1. CdRhTe (space group F-43m): DFT (PBEsol) (remark: without LO-TO splitting) highest zone-center phonon 153 cm-1
2. ordered SnS₁.₅Se₀.₅ (space group P3m1), +2% biaxial strain in the (0001) plane: rev-vdW-DF2 electron effective mass 0.34 m_e
3. Hf2ZrVN4 (space group Pmmm), on the lattice of Hf2ZrTiN4: HSE06 hybrid DFT theoretical band gap 0.0 eV
4. defect chalcopyrite Ga₂MnSe₄, +1% uniaxial strain along [001], other dimensions held: TPSS magnetic moment 0.7 μB/atom
5. MgPd4Zn4 (space group I4/mmm): PET-OMat-S (machine-learned potential) lowest optical phonon at the zone centre (negative if imaginary) 100.6 cm⁻¹
6. Cu4O3 (space group I41/amd), +1.5% uniaxial strain along [100], other dimensions held: HSE06 hybrid DFT (remark: doubtful) theoretical band gap 1.8 eV [lab value: Cu4O3 (I41/amd): band gap 1.5 eV (film, optical absorption)]
7. TiCu₂BeTe₄ (space group I4̄): HSE06 hybrid DFT theoretical band gap 1.2 eV
8. MoW₂NbS₈ (space group P3m1): r²SCAN+rVV10 theoretical band gap 0.0 eV